Calculated properties

compound	space group	system	method	remark	result	observed
K2CdSiTe4	I-42m	(100) surface, 12.7 Å film	DFT (LDA)	-	conduction band minimum below the vacuum level 4.15 eV	-
β-molybdenum digermanide	-	substitutional Hf impurity at the Mo site (HfMo), sublattice concentration 1/16	PET-OMat-S (machine-learned potential)	-	substitution energy E_sub -0.40 eV	-
PbFAt	-	substitutional Ge impurity at the Pb site (GePb) in a sheet, sublattice concentration 1/8	DFT-PBEsol	doubtful	conduction band minimum below the vacuum level 4.33 eV	-
MgLaCuGa	F4̄3m, #216	substitutional In impurity at the Mg site (InMg), sublattice concentration 1/8	DFT (LDA)	-	density of electronic states g(E) within roughly 0.4 eV on either side of the Fermi level 0.421 states/eV per atom	-
PrRh3B2	P6/mmm	-	SevenNet-l3i5 (machine-learned potential)	-	mean atomic volume 13.8 A^3/atom	volume 13.37 Å³/atom (diffraction)
Ti₅Te₄	I4/m, #87	substitutional Li impurity at the Ti site (LiTi) (7-fold site), sublattice concentration 1/15	DFT (r2SCAN)	-	length of lattice vector a 10.21 Å; unit-cell parameter c 3.796 Å; mean dopant–neighbour distance over the 7 closest atoms 2.859 Å; relative change in mean atomic volume 1.382 %	-
Y₆SiS₅	C2/m, #12	-	DFT (r2SCAN)	-	length of lattice vector a 6.841 Å; lattice constant b 11.88 Å; unit-cell parameter c 6.852 Å	-
Sc₂BiSbO₈ (010) surface	Cmmm, #65	film 10.4 angstroms in thickness	DFT (r2SCAN)	-	conduction band minimum below the vacuum level 6.58 eV	-